DFT results

r²SCAN, quasi-harmonic to first order run on Ba2MgSi2O7 in C2/c finished: direction-averaged linear expansion coefficient αL(300 K) computed with the r2SCAN functional = 9.5 ppm/K, average linear thermal expansion coefficient from 300 to 1000 K calculated with r2SCAN = 10.7 ppm/K, r2SCAN Grüneisen parameter γ at room temperature = 1.15, (∂P/∂T)_V at room temperature (r2SCAN) = 2.25 MPa/K; vs expt.: linear thermal expansion coefficient = 10.3 10⁻⁶/K (303 to 1273 K, high-temperature X-ray powder diffraction)
r²SCAN, quasi-harmonic to first order run on Li2Tm2Zn15 in R-3m finished: direction-averaged linear expansion coefficient αL(300 K) computed with the r2SCAN functional = 18.7 ppm/K, r2SCAN Grüneisen parameter γ at room temperature = 1.84, (∂P/∂T)_V at room temperature (r2SCAN) = 4.72 MPa/K
r²SCAN, quasi-harmonic to first order run on LuCoC₂ in #38 finished: direction-averaged linear expansion coefficient αL(300 K) computed with the r2SCAN functional = 7.3 ppm/K, average linear thermal expansion coefficient from 300 to 1000 K calculated with r2SCAN = 8.6 ppm/K, r2SCAN Grüneisen parameter γ at room temperature = 1.38, (∂P/∂T)_V at room temperature (r2SCAN) = 3.76 MPa/K
r²SCAN, quasi-harmonic to first order run on Cu₂BeSiS₄ in #121 finished: direction-averaged linear expansion coefficient αL(300 K) computed with the r2SCAN functional = 8.9 ppm/K, average linear thermal expansion coefficient from 300 to 1000 K calculated with r2SCAN = 10.3 ppm/K, r2SCAN Grüneisen parameter γ at room temperature = 1.17, (∂P/∂T)_V at room temperature (r2SCAN) = 2.44 MPa/K, r2SCAN a-axis CTE at room temperature = 5.8 ppm/K, αb (300 K, r2SCAN) = 5.8 ppm/K
r²SCAN, quasi-harmonic to first order run on Li₂AgCl₃ in #164 finished: direction-averaged linear expansion coefficient αL(300 K) computed with the r2SCAN functional = 42.1 ppm/K, r2SCAN Grüneisen parameter γ at room temperature = 2.11, (∂P/∂T)_V at room temperature (r2SCAN) = 4.45 MPa/K
r²SCAN, quasi-harmonic to first order run on ThS₂ in #225 finished: direction-averaged linear expansion coefficient αL(300 K) computed with the r2SCAN functional = 9.5 ppm/K, average linear thermal expansion coefficient from 300 to 1000 K calculated with r2SCAN = 10.0 ppm/K, r2SCAN Grüneisen parameter γ at room temperature = 1.72
r²SCAN, quasi-harmonic to first order run on NdTaO₄ in #15 finished: direction-averaged linear expansion coefficient αL(300 K) computed with the r2SCAN functional = 9.0 ppm/K, average linear thermal expansion coefficient from 300 to 1000 K calculated with r2SCAN = 10.0 ppm/K, r2SCAN Grüneisen parameter γ at room temperature = 1.58, (∂P/∂T)_V at room temperature (r2SCAN) = 3.78 MPa/K; vs expt.: linear thermal expansion coefficient = 9.87 10⁻⁶/K (fergusonite, dilatometry)
r²SCAN+rVV10, quasi-harmonic to first order run on K₂LaClF₄ in #123 finished: direction-averaged linear expansion coefficient αL(300 K) computed with the r2SCAN functional = 26.0 ppm/K, r2SCAN Grüneisen parameter γ at room temperature = 1.44
r²SCAN, quasi-harmonic to first order run on BaNi2P4 in Immm finished: direction-averaged linear expansion coefficient αL(300 K) computed with the r2SCAN functional = 9.8 ppm/K, average linear thermal expansion coefficient from 300 to 1000 K calculated with r2SCAN = 10.9 ppm/K, r2SCAN Grüneisen parameter γ at room temperature = 1.46, (∂P/∂T)_V at room temperature (r2SCAN) = 3.06 MPa/K
r²SCAN, quasi-harmonic to first order run on DyPt3Ga2 in P63/mmc finished: direction-averaged linear expansion coefficient αL(300 K) computed with the r2SCAN functional = 11.5 ppm/K, average linear thermal expansion coefficient from 300 to 1000 K calculated with r2SCAN = 11.8 ppm/K, r2SCAN Grüneisen parameter γ at room temperature = 2.19, (∂P/∂T)_V at room temperature (r2SCAN) = 5.18 MPa/K
r²SCAN, quasi-harmonic to first order run on K₃Lu(BO₃)₂ in #62 finished: direction-averaged linear expansion coefficient αL(300 K) computed with the r2SCAN functional = 17.4 ppm/K, r2SCAN Grüneisen parameter γ at room temperature = 1.56, (∂P/∂T)_V at room temperature (r2SCAN) = 3.28 MPa/K, r2SCAN a-axis CTE at room temperature = 28.3 ppm/K, αb (300 K, r2SCAN) = -2.6 ppm/K, axial thermal expansivity (1/c)(dc/dT) at room temperature from the r2SCAN meta-GGA = 26.5 ppm/K
r²SCAN, quasi-harmonic to first order run on DyMoB4 in Pbam finished: direction-averaged linear expansion coefficient αL(300 K) computed with the r2SCAN functional = 5.2 ppm/K, average linear thermal expansion coefficient from 300 to 1000 K calculated with r2SCAN = 6.8 ppm/K, r2SCAN Grüneisen parameter γ at room temperature = 1.33, (∂P/∂T)_V at room temperature (r2SCAN) = 3.40 MPa/K